Calculated properties

| crystal | symmetry | case | method | remark | result | measured |
|---|---|---|---|---|---|---|
| LaRhSn₅ | P4/mmm | substitutional antimony on the tin site (11-fold site), 1 in every 20 substituted | HSE | doubtful: the cells may differ in a second way, such as a distortion that only some of them made, so their differences needn't come from the stated change | density of states N(E) averaged over approximately EF ± 0.4 eV 0.356 states/eV per atom | - |
| MgAl10O16 | R3m | neutral O vacancy (site 4 of 8), 27-atom cell | GW (G₀W₀@HSE06) | - | theoretical width of the largest electronic gap close to EF 5.261 eV; theoretical E_LUMO − E_HOMO 5.261 eV | - |
| RhZn₇ | Fm3̄m | neutral missing zinc atom (next to 2 Rh and 10 Zn), 32-atom cell, Rh-rich growth conditions | HSE | doubtful: it includes the strain energy of another functional's geometry | formation enthalpy 0.47 eV | - |
| MgAuCu₂ | P4/mmm | neutral nitrogen interstitial defect, supercell of 32 atoms | r2SCAN+SOC | - | density of states N(E) averaged over approximately EF ± 0.4 eV 0.310 states/eV per atom | - |
| Ag2GeS3 | Cmc21 | - | HSE | - | theoretical width of the largest electronic gap close to EF 1.703 eV; theoretical E_LUMO − E_HOMO 1.703 eV | band gap 1.98 eV (optical absorption edge) |
| zircon-type BiVO₄ | - | substitutional arsenic on the vanadium site, 1 in every 6 substituted | mBEEF | doubtful: it includes the strain energy of another functional's geometry | energy of substitution 3.79 eV | - |
| Zr₂PdAu₃ | P4mm | substitutional cadmium on the palladium site, 1 in every 4 substituted | AM05 | doubtful: it includes the strain energy of another functional's geometry | energy of substitution 1.57 eV | - |
| Ba₂Sr₃Pd(100) slab | Immm | 11.0 Å thick | GGA-PBEsol | - | density of states N(E) averaged over approximately EF ± 0.2 eV 1.170 states/eV per atom | - |
| LiGaSe2 | I-42d | - | GGA-PBEsol | - | formation energy from the elements -0.88 eV atom⁻¹ | - |
| KGa(010) slab | Pnma | 8.9 Å thick | HSE | doubtful: the gap is so narrow that the bands may be crossed or inverted | theoretical band-gap energy 0.11 eV | - |
| IrPdZnSn | I4̄m2 | - | r²SCAN | - | formation energy from the elements -0.31 eV atom⁻¹ | - |
| Mo₂Ru₅(112̄0) slab | R3̄m | 5.4 Å thick | r²SCAN | - | density of states N(E) averaged over approximately EF ± 0.2 eV 1.109 states/eV per atom | - |
| ordered In₀.₈₇₅Ga₀.₁₂₅P₀.₁₂₅As₀.₈₇₅ | P1 | - | HSE | - | theoretical width of the largest electronic gap close to EF 0.529 eV; theoretical E_LUMO − E_HOMO 0.529 eV | - |
| WAg | Cmme | (100) surface, 9.4 Å film | HSE | - | work function Φ 3.94 eV | - |
| TiTaGe | I4/mmm | (001) surface, 7.1 Å film | r2SCAN+SOC | - | density of states N(E) averaged over approximately EF ± 0.2 eV 0.680 states/eV per atom | - |
| CdPbAsSb | I2₁2₁2₁ | - | r²SCAN | - | density of states N(E) averaged over approximately EF ± 0.4 eV 0.148 states/eV per atom | - |
| Ca₆ZnAl | C2/m | neutral missing calcium atom (12-fold site), relative to the pure elements, supercell of 32 atoms | PET-MAD-S 1.6 (machine-learned potential) | - | formation enthalpy 0.91 eV | - |
| Rh₂Ni₃(001) slab | Immm | 19.2 Å thick | HSE | - | density of states N(E) averaged over approximately EF ± 0.2 eV 0.377 states/eV per atom; spin polarisation in the vicinity of the Fermi level -47.31 %; maximum spin magnetic moment on a single atom 1.270 μB | - |
| Y₃Ni₈Ga | Cm | neutral gallium-on-yttrium antisite (next to 1 Ga, 12 Ni and 3 Y), relative to the pure elements, supercell of 36 atoms | MACE-MPA-0 (machine-learned potential) | - | formation enthalpy 0.51 eV | - |
| YIrGe | Pnma | neutral Ge vacancy, 24-atom cell | HSEsol | - | density of states N(E) averaged over approximately EF ± 0.4 eV 0.355 states/eV per atom | - |
| ordered In₀.₅Ga₀.₂₅Al₀.₂₅P | Pc | neutral missing phosphorus atom (next to 1 Al, 2 Ga and 1 In), supercell of 32 atoms | revM06 | doubtful | theoretical width of the largest electronic gap close to EF 1.608 eV | undoped In0.5Ga0.25Al0.25P (alloy, F-43m): band gap 2.25 eV (disordered alloy, at direct-indirect crossover composition) |
| Cs₅AuAs₂ | R3̄m | - | AM05 | - | hole effective mass mh* harmonically averaged over directions 0.705 m_e | - |
| Sn₃Si₄Ge₇ | R3 | neutral missing silicon atom (site 1 of 2), supercell of 28 atoms | BLYP | doubtful | total spin magnetic moment of the cell 0.001 μB | - |
| Rb₂PdF₂Cl₂ | Cmmm | substitutional selenium on the chlorine site, 1 in every 8 substituted | RS-DDH | - | theoretical width of the largest electronic gap close to EF 3.538 eV; theoretical E_LUMO − E_HOMO 3.538 eV; total spin magnetic moment of the cell 1 μB; maximum spin magnetic moment on a single atom 0.506 μB | - |